* tetragonal AgYLaCa [P4mm]: SevenNet-l3i5 (machine-learned potential) compression modulus 34 GPa
* monoclinic Mo3Ti4 [Cm]: EAM (force field) compression modulus 156 GPa
* orthorhombic Zn2Cd2La4Sb3PO4 [Fmm2]: MACE-MPA-0 (machine-learned potential) compression modulus 69 GPa
* monoclinic Ni2CoRu3 [Cm]: MACE-MPA-0 (machine-learned potential) compression modulus 241 GPa
* tetragonal Sn8Nb3Ta [P422]: PBEsol compression modulus 109 GPa
* monoclinic CdK2GeSe2S2 [C2]: PET-OMat-S (machine-learned potential) compression modulus 21 GPa
* monoclinic K6H4ClF [C2/m]: SevenNet-0 (machine-learned potential) compression modulus 17 GPa
* V6Au [R-3]: PBEsol compression modulus 199 GPa
* tetragonal BiAu3Mg2 [P4/mmm]: PBEsol compression modulus 91 GPa
* orthorhombic Cu2Pb3SrO4F4 [Amm2]: SevenNet-l3i5 (machine-learned potential) compression modulus 68 GPa
* BaSrSn2N4 [I-4]: r2SCAN compression modulus 90 GPa
* La2AsSb [P4/mmm]: PET-OMat-S (machine-learned potential) compression modulus 55 GPa
* orthorhombic Mo2SSe3 [Pmn21]: r2SCAN+rVV10 compression modulus 51 GPa
* InS [C2/m]: r2SCAN+D3(BJ) compression modulus 31 GPa
* monoclinic Sb2Te2Se [Cm]: rev-vdW-DF2 compression modulus 34 GPa; vs observed: Sb2Te2Se (R-3m): bulk modulus 44 GPa (powder, high-pressure X-ray diffraction)
* cubic GaCoRhMn [F-43m]: r2SCAN compression modulus 170 GPa
* hexagonal MnHf6As2 [P-62m]: MACE-MPA-0 (machine-learned potential) compression modulus 142 GPa
* SbScO3 [R3m]: HSE06 compression modulus 86 GPa
* Ga5P2Sb3 [Imm2]: PET-OMAD-S (machine-learned potential) compression modulus 58 GPa
* monoclinic In2Ag2S3Te [C2]: SevenNet-0 (machine-learned potential) compression modulus 43 GPa
* orthorhombic CoBaSi2 [Pmmn]: PBEsol compression modulus 77 GPa
* tetragonal RhIrTi4 [P4/mmm]: PET-OMAD-S (machine-learned potential) compression modulus 165 GPa
* Rb2TeBr4I2 [I4/m]: LDA compression modulus 26 GPa
* hexagonal WSc6Sb2 [P-62m]: PBEsol compression modulus 79 GPa